First-principles data

Crystal & Symmetry & System & Theory & Remark & Result & experiment \\
\hline
BaCd$_{2}$CuO$_{4}$ & Amm2 & - & PBEsol+SOC & doubtful: it includes the strain energy of another functional's geometry & ΔH$_{mix}$ relative to BaCu$_{3}$O$_{4}$ (Cmmm) and BaCd$_{3}$O$_{4}$ (Cmmm) 63.81 meV atom⁻¹ & - \\
Sr$_{3}$Sc$_{2}$O$_{6}$ & I4/mmm & - & SevenNet-0 (machine-learned potential) & - & atomic volume 15.5 Å^3/atom & - \\
AuSiAs & R3m & -3% uniaxial strain along [11-20] & r2SCAN meta-GGA & - & lowest optical phonon frequency at Γ (imaginary shown as negative) 83.00 cm⁻¹; ε$_{∞}$ (isotropic average) 11.69; mean long-wavelength refractive index 3.420 & - \\
RbAuSe & Cmcm & - & r2SCAN+D3(BJ) & - & atomic volume 31.5 Å^3/atom & volume = 31.76 Å³/atom (diffraction) \\
Cd$_{2}$Br$_{3}$Cl$_{3}$ & C2 & - & WC & - & electron effective mass m* 1.16 mₑ & - \\
Mg$_{3}$AgCu$_{2}$ & P4/mmm & - & DFT (PBEsol) & - & formation energy per atom -0.12 eV per atom & - \\
Hf$_{2}$N & Pnnm & - & DFT (PBEsol) & - & atomic volume 15.0 Å^3/atom & - \\
LaIrAs & I41md & -1% biaxial strain in the (100) plane & HSE06 hybrid DFT & - & atomic volume 21.8 Å^3/atom & - \\
SnSi$_{2}$ & I4$_{1}$/amd & - & DFT (PBEsol) & doubtful: the gap is so narrow that the bands may be crossed or inverted & calculated minimum direct energy gap 0.019 eV & - \\
Ge$_{2}$Si & I-4m2 & - & PBEsol on HSE06 bands+SOC & doubtful & electron mobility (directional average, 300 K) 960.3 cm² V⁻¹ s⁻¹; μ$_{n}$ (⊥ c, T = 300 K) 1297 cm² V⁻¹ s⁻¹ & - \\
MgZrIrAl & F-43m & - & SG4 & - & harmonic average of the effective mass of holes over crystal directions 0.620 mₑ; G$_{H}$ 66.44 GPa; Young's modulus (Voigt–Reuss–Hill average) 173.8 GPa; elastic tensor component C$_{11}$ 196.3 GPa; elastic tensor component C$_{12}$ 128.3 GPa & - \\
AgMn$_{2}$InTe$_{4}$ & I-42m & -1.5% biaxial strain in the (001) plane & HSE06 hybrid DFT & without LO-TO splitting & top zone-centre optical mode 187 cm⁻¹ & - \\
AlB$_{4}$N$_{5}$ & I-4 & at 2 GPa & r2SCAN meta-GGA & - & a-axis lattice constant 5.933 Å; unit-cell parameter c 3.786 Å; ρ$_{calc}$ 3.495 g/cc; ⟨d$_{NN}$⟩ 1.594 Å; shortest bond length from N to its first coordination sphere 1.564 Å; longest N–X distance (X = first-shell neighbor) 1.617 Å & - \\
Ta$_{5}$TiCN$_{5}$ & P3m1 & - & r2SCAN+SOC & - & density of states N(E) averaged over approximately E$_{F}$ ± 0.4 eV 0.412 states/eV per atom & - \\
Mg$_{2}$HfO$_{4}$ & C2/m & -2.25% biaxial strain in the (100) plane, other dimensions held & r2SCAN meta-GGA & - & energy difference ΔE with respect to the unstrained lattice 14.80 meV atom⁻¹; direction-averaged in-plane stress σ$_{ip}$ (positive for tension) -8.614 GPa & - \\
CaMn$_{2}$P$_{2}$ & P-3m1 & -0.75% uniaxial strain along [0001] & DFT (PBEsol) & - & magnetic moment per atom 0.66 μB per atom & - \\
ScGe$_{2}$ & Cmcm & - & PET-OMAD-S (machine-learned potential) & - & atomic volume 17.7 Å^3/atom & - \\
NaClF$_{2}$ & C2/m & - & HSE06 hybrid DFT & - & calculated bandgap 4.43 eV & - \\
CsK$_{3}$H$_{4}$S$_{4}$ & R3m & - & DFT (PBEsol) & - & highest Γ-point phonon frequency of the simulation cell 2566 cm⁻¹; ΔH$_{mix}$ relative to KHS (R3m) and CsHS (R3m) 19.42 meV atom⁻¹ & - \\
TiNi$_{2}$Si$_{2}$ & P4/mbm & - & PET-OMat-S (machine-learned potential) & - & lowest optical phonon frequency at Γ (imaginary shown as negative) 97.77 cm⁻¹ & - \\
NaLiAl$_{2}$Se$_{4}$ & I-4 & - & r2SCAN meta-GGA & - & atomic volume 25.0 Å^3/atom & - \\
K2 P1 Rb1 & Fm$\bar{3}$m & - & r2SCAN meta-GGA & - & calculated minimum direct energy gap 1.574 eV & - \\
Al4InNAs4 & Imm2 & - & MACE-MPA-0 (machine-learned potential) & - & S-wave velocity of the polycrystalline material 2.747 km/s; Debye temperature from elastic wave velocities 329.6 K & - \\
RhSn2 & I4/mcm & -1% biaxial strain in the (001) plane & DFT (PBEsol) & - & lowest optical phonon frequency at Γ (imaginary shown as negative) 97.57 cm⁻¹ & - \\